Lu4AlNbO10 (Cc) by MACE-MPA-0 (machine-learned potential) => bulk modulus B 89 GPa
AgWO3 (Pm-3m) by DFT (PBEsol) => bulk modulus B 241 GPa
YAlN2 (P4/mmm) by MACE-MPA-0 (machine-learned potential) => bulk modulus B 169 GPa
HfNb3O8 (Immm) by MACE-MPA-0 (machine-learned potential) => bulk modulus B 224 GPa
TaSi5C6 (P3m1) by MACE-MPA-0 (machine-learned potential) => bulk modulus B 209 GPa
HgZnSeTe (R3m) by PBE+D3(BJ) => bulk modulus B 46 GPa
Hg5S4Se (R3m) by MACE-MPA-0 (machine-learned potential) => bulk modulus B 46 GPa
LiNbO3-type magnesium titanium trioxide by DFT (PBEsol) => bulk modulus B 171 GPa [lab value: MgTiO3 (R-3): bulk modulus 161 GPa (single crystal, high-pressure single-crystal X-ray diffraction)]
Au2Ag7Sn3 (Amm2) by PET-OMAD-S (machine-learned potential) => bulk modulus B 93 GPa
Fe5Co4Ni (P4/mmm) by EAM (force field) => bulk modulus B 174 GPa
W2Mo2S7Se (P3m1) by MACE-MPA-0+D3(BJ) (machine-learned potential) => bulk modulus B 70 GPa
CSi9 (I-4) by DFT (PBEsol) => bulk modulus B 109 GPa
MnFe2Co2Ni7 (P-4m2) by MACE-MPA-0 (machine-learned potential) => bulk modulus B 192 GPa
ordered Cd0.5Hg0.5S (Pmn2_1), lattice fixed to that of CdHgSe2 by PET-MAD-S 1.6 (machine-learned potential) => bulk modulus B 29 GPa
YIn3N4 (Pm-3m) by r2SCAN meta-GGA => bulk modulus B 175 GPa
Mo3RuPd2Si3 (P3m1) by PET-OMat-S (machine-learned potential) => bulk modulus B 169 GPa